{"compound": "trigonal Al₁₀TaW", "space_group": "#149", "method": "DFT-LDA", "theoretical bandgap energy [eV]": 0.00}
{"compound": "hexagonal silica", "space_group": "#181", "system": "under uniaxial strain of +1% in the [112̄0] direction", "method": "Tersoff (force field)", "E(ε) − E(0) [meV per atom]": 0.386, "σ (uniaxial, tension positive) [GPa]": 0.873}
{"compound": "rhombohedral Co₃PtSi₄", "space_group": "#146", "method": "r2SCAN+rVV10", "electronic density of states near the Fermi level (within about 0.2 eV) [states/eV per atom]": 0.424}
{"compound": "monoclinic CuCo", "space_group": "#12", "method": "MACE-MPA-0 (machine-learned potential)", "remark": "without LO-TO splitting", "highest-frequency Γ mode without LO–TO splitting [1/cm]": 247}
{"compound": "KCaCO3F", "space_group": "P-6m2", "system": "-3.6% biaxial strain in the (0001) plane", "method": "GGA-PBEsol", "unit-cell edge length a [Å]": 4.894, "c-axis lattice parameter [Å]": 4.528, "mass density [g cm⁻³]": 2.796, "mean nearest-neighbour (NN) spacing [Å]": 1.774, "shortest center-to-vertex distance in the O coordination polyhedron [Å]": 1.288, "longest O bond length in the first coordination shell [Å]": 1.288, "measured": "unstrained KCaCO3F (P-6m2): a = 5.101, c = 4.455 Å (295 K, diffraction)"}
{"compound": "tetragonal Sn₂LaNaO₆", "space_group": "#121", "system": "+2% (110) biaxial strain", "method": "GGA-PBEsol", "lattice strain Δd/d0 of the (110) planes [%]": -1.344}
{"compound": "Mg2Bi", "space_group": "P6/mmm", "method": "PET-OMat-S (machine-learned potential)", "wavenumber of the lowest-lying optical phonon at the Brillouin zone centre (negative if imaginary) [1/cm]": -100.0}
{"compound": "monoclinic MoW₂Si₆", "space_group": "#12", "system": "-3% (001) biaxial strain", "method": "PET-OMAD-S (machine-learned potential)", "volume [Å3/atom]": 12.8}
{"compound": "rutile vanadium dioxide", "space_group": "#136", "system": "in the ferromagnetic phase", "method": "WC", "electronic density of states near the Fermi level (within about 0.4 eV) [states/eV per atom]": 0.517, "spin polarisation near the Fermi level [%]": 82.81, "maximum spin magnetic moment on a single atom [μB]": 1.008}
{"compound": "Zn3SSe2", "space_group": "I-4m2", "method": "SevenNet-0 (machine-learned potential)", "E_form [eV/atom]": -0.74}
{"compound": "NiCl2", "system": "sheet", "method": "PBE+U", "maximum spin magnetic moment on a single atom [μB]": 1.699}
{"compound": "monoclinic ordered Hf₀.₅Zr₀.₅Cl₄", "space_group": "#3", "system": "-1% (100) biaxial strain", "method": "MACE-MPA-0+D3(BJ) (machine-learned potential)", "E(ε) − E(0) [meV per atom]": 0.454, "average in-plane normal stress (+ tensile, − compressive) [GPa]": -0.262}
{"compound": "monoclinic ZrSi₂N₄", "space_group": "#11", "method": "GGA-PBEsol", "volume [Å3/atom]": 12.4}
{"compound": "AlNbO4", "space_group": "P-4m2", "method": "CHGNet 0.3.0+D3(BJ) (machine-learned potential)", "volume [Å3/atom]": 10.0}
{"compound": "rhombohedral AgInBr₂", "space_group": "#160", "method": "GGA-PBEsol", "unit-cell edge length a [Å]": 4.357, "c-axis lattice parameter [Å]": 25.74, "mass density [g cm⁻³]": 4.502, "mean nearest-neighbour (NN) spacing [Å]": 2.754, "shortest center-to-vertex distance in the Ag coordination polyhedron [Å]": 2.641, "longest Ag bond length in the first coordination shell [Å]": 2.692}
{"compound": "tetragonal ReCoBa₂O₆", "space_group": "#139", "system": "cell parameters taken from Sr₂CoReO₆", "method": "GGA-PBE", "mean nearest-neighbour (NN) spacing [Å]": 2.101, "Ba-site bond length averaged over the 12 nearest neighbours [Å]": 2.806}
{"compound": "Mg3CuZn2O6", "space_group": "P3m1", "method": "GGA-PBEsol", "magnetization M [μB/atom]": 0.04}
{"compound": "trigonal cobalt(II) bromide", "space_group": "#164", "method": "rVV10", "remark": "without LO-TO splitting", "highest-frequency Γ mode without LO–TO splitting [1/cm]": 175}
{"compound": "Au", "space_group": "Fm-3m", "system": "+0.8% biaxial strain in the (001) plane", "method": "revPBE", "electronic density of states near the Fermi level (within about 0.2 eV) [states/eV per atom]": 0.286, "average Fermi velocity [10⁵ m/s]": 13.61, "E(ε) − E(0) [meV per atom]": -0.189, "average in-plane normal stress (+ tensile, − compressive) [GPa]": 0.001}
{"compound": "rhombohedral Ga₂B₂N₃As", "space_group": "#160", "system": "under 1 GPa pressure", "method": "rev-vdW-DF2", "unit-cell edge length a [Å]": 2.776, "c-axis lattice parameter [Å]": 38.62, "mass density [g cm⁻³]": 5.371, "mean nearest-neighbour (NN) spacing [Å]": 1.762, "Ga-site bond distance averaged over the first neighbor shell [Å]": 1.892}
{"compound": "monoclinic Zn₃HgS₂Se₂", "space_group": "#8", "method": "MACE-MPA-0 (machine-learned potential)", "remark": "without LO-TO splitting", "highest-frequency Γ mode without LO–TO splitting [1/cm]": 293}
{"compound": "tetragonal MgNaSb", "space_group": "#129", "method": "AM05", "Voigt–Reuss–Hill shear modulus [GPa]": 16.07, "Young's modulus (Voigt–Reuss–Hill average) [GPa]": 40.42, "elastic constant C11 [GPa]": 63.70, "elastic constant C12 [GPa]": 6.22, "elastic constant C13 [GPa]": 14.90}
{"compound": "TlNaI2", "space_group": "P4/mmm", "system": "on the lattice of TlInI2", "method": "RPBE", "wavenumber of the lowest-lying optical phonon at the Brillouin zone centre (negative if imaginary) [1/cm]": -66.69}
{"compound": "orthorhombic W₅GeSi₂", "space_group": "#46", "method": "PET-MAD-S 1.6 (machine-learned potential)", "Voigt–Reuss–Hill shear modulus [GPa]": 126.8, "Young's modulus (Voigt–Reuss–Hill average) [GPa]": 325.3, "Poisson's ratio (Voigt–Reuss–Hill average)": 0.283, "longitudinal wave speed cL in a polycrystal [km s⁻¹]": 5.278, "polycrystalline transverse sound velocity [km s⁻¹]": 2.905, "Debye characteristic temperature from elastic data [K]": 395.5}